Calculated properties

Calculations on cobalt (space group R-3m, #166) with HSE06 (remark: doubtful: the run may have ended in a false, metastable or unconverged electronic or spin state) yield a volume per atom of 11.7 A^3/atom. Experimentally, Co (Fm-3m) has a volume of 11.17 Å³/atom (diffraction).
Calculations on Mo2GaC MAX phase (space group P63/mmc, #194) ((0001) in-plane biaxial strain of -1%) with PBEsol (remark: without LO-TO splitting) yield a maximum zone-center phonon frequency (no LO-TO splitting) of 654 cm⁻¹.
With PET-MAD-S 1.6+D3(BJ) (machine-learned potential), we obtain for CsCaH2F (space group P4/mmm, #123) a Voigt–Reuss–Hill shear modulus of 26.34 GPa, a polycrystalline Young's modulus (Hill) of 61.97 GPa, an elastic tensor component C11 of 62.27 GPa, an elastic tensor component C12 of 6.04 GPa, an elastic tensor component C13 of 13.70 GPa and an elastic tensor component C33 of 108.4 GPa.
With LDA, we obtain for Hf5S3Se5Te2 (space group P3m1, #156) ((0001) in-plane biaxial strain of +3%) a density of states N(E) averaged over approximately EF ± 0.4 eV of 0.216 states/eV per atom.
Calculations on NbW3S8 (space group R-3m, #166) with PBEsol+DMFT yield a long-time d-shell moment in the paramagnet (maximum over sites) of 0.096 Bohr magnetons, a highest instantaneous on-site magnetic moment of the d electrons of 1.676 Bohr magnetons and a mass enhancement m*/m of 1.011.
With PBEsol, we obtain for Rb2Pt3Se4 (space group Fmmm) (remark: without LO-TO splitting) a maximum zone-center phonon frequency (no LO-TO splitting) of 237 cm⁻¹.
Calculations on BaSrAuAg (space group F-43m, #216) with HSE06 yield an elastic tensor component C44 of 12.96 GPa, a νH of 0.295, a polycrystalline longitudinal sound velocity of 2.606 km/s, a speed of sound (shear waves, polycrystal) of 1.404 km/s and a Debye temperature from elastic wave velocities of 147.6 K.
Calculations on SiSe2 (space group I-42d) (+3.6% biaxial strain in the (001) plane) with WC yield a ΔE vs. the undeformed cell of 3.162 meV/atom and a ⟨σ∥⟩ (tension positive) of 0.658 GPa.